First-principles data

ZrI2 (Pmn21)
functional: r2SCAN+rVV10
atomic volume: 32 Å^3/atom
measured: volume = 31.73 Å³/atom (diffraction)

Se (P3121)
functional: PBE+D3(BJ)
atomic volume: 24 Å^3/atom
measured: volume = 27.10 Å³/atom (diffraction)

In5Al3P2Sb6 (Pm, no. 6)
functional: PET-OMat-S (machine-learned potential)
atomic volume: 31 Å^3/atom

Ta2NbCN2 (Amm2, no. 38)
functional: PBE
atomic volume: 12 Å^3/atom

nickel monosilicide (Pmmn, no. 59)
functional: r2SCAN
atomic volume: 11 Å^3/atom
measured: NiSi (Pnma): volume = 12.15 Å³/atom (diffraction)

Ta4Nb2N3 (C2/m, no. 12)
functional: PET-OMAD-S (machine-learned potential)
atomic volume: 13 Å^3/atom

LaIr2Si2 (P4/nmm)
functional: PBEsol
atomic volume: 17 Å^3/atom
measured: LaIr2Si2 (I4/mmm): volume = 17.18 Å³/atom (diffraction)

EuGe2-type calcium disilicide (P-3m1, no. 164)
functional: PBEsol
atomic volume: 21 Å^3/atom
measured: volume = 22.25 Å³/atom (diffraction)

TaRu3 (Pm-3m, no. 221)
functional: r2SCAN
atomic volume: 15 Å^3/atom

GaAl (C2/m)
functional: PBEsol
atomic volume: 17 Å^3/atom

BiSbSe2Te (R3m, no. 160)
functional: PBE+D3(BJ)
atomic volume: 29 Å^3/atom

PbSi3CGe3 (Cm, no. 8)
functional: MACE-MPA-0 (machine-learned potential)
remark: doubtful: it relaxed to a cell whose proportions differ from the given one's by over 8%
atomic volume: 20 Å^3/atom

cubic Ag2O (Pn-3m)
functional: MACE-MPA-0 (machine-learned potential)
atomic volume: 19 Å^3/atom
measured: volume = 17.50 Å³/atom (diffraction)

PtCoCu2Al4 (Pmm2, no. 25)
functional: MACE-MPA-0 (machine-learned potential)
remark: doubtful: it relaxed to a cell whose proportions differ from the given one's by over 8%
atomic volume: 13 Å^3/atom

HfPbGeSiO8 (P-1, no. 2)
functional: LDA
atomic volume: 11 Å^3/atom

Si5GeN8 (R-3m, no. 166)
functional: PBEsol
atomic volume: 9 Å^3/atom

Cd10Se8TeS (C222, no. 21)
functional: PET-MAD-S 1.6+D3(BJ) (machine-learned potential)
atomic volume: 29 Å^3/atom

Si6CSnGe4 (Cm, no. 8)
functional: SevenNet-0 (machine-learned potential)
atomic volume: 20 Å^3/atom

In4Ga2ScAlN8 (C2, no. 5)
functional: PET-MAD-S 1.6 (machine-learned potential)
atomic volume: 14 Å^3/atom

wurtzite indium(III) antimonide (P63mc, no. 186)
functional: PBEsol
atomic volume: 34 Å^3/atom
measured: InSb (F-43m): volume = 34.12 Å³/atom (diffraction)

Pb4HfNbTi2O12 (Amm2, no. 38)
functional: SevenNet-0 (machine-learned potential)
atomic volume: 14 Å^3/atom

NaMnF4 (P21/c, no. 14)
functional: PBE
atomic volume: 14 Å^3/atom
measured: volume = 12.81 Å³/atom (diffraction)

CaHfO2F2 (R3m, no. 160)
functional: SevenNet-0 (machine-learned potential)
atomic volume: 12 Å^3/atom

MgCdO2 (P4/mmm, no. 123)
functional: PBE
atomic volume: 12 Å^3/atom

La9Pd2Pt4 (P1, no. 1)
functional: r2SCAN
atomic volume: 28 Å^3/atom

In4GaSb5 (Cm, no. 8)
functional: MACE-MPA-0+D3(BJ) (machine-learned potential)
atomic volume: 33 Å^3/atom

B8As4BiSb3 (I-4m2)
functional: PBE
atomic volume: 16 Å^3/atom

beta-lithium aluminide (Fd-3m, no. 227)
functional: PET-MAD-S 1.6 (machine-learned potential)
atomic volume: 16 Å^3/atom

SnSi2O6 (C222, no. 21)
functional: MACE-MPA-0+D3(BJ) (machine-learned potential)
atomic volume: 16 Å^3/atom

Al2In2PAs2Sb (Cmmm, no. 65)
functional: PET-OMat-S (machine-learned potential)
atomic volume: 22 Å^3/atom

SrPbF4 (R-3m)
functional: PET-MAD-S 1.6+D3(BJ) (machine-learned potential)
atomic volume: 17 Å^3/atom

Ge3Sn2SiN8 (Pm, no. 6)
functional: PBE
atomic volume: 14 Å^3/atom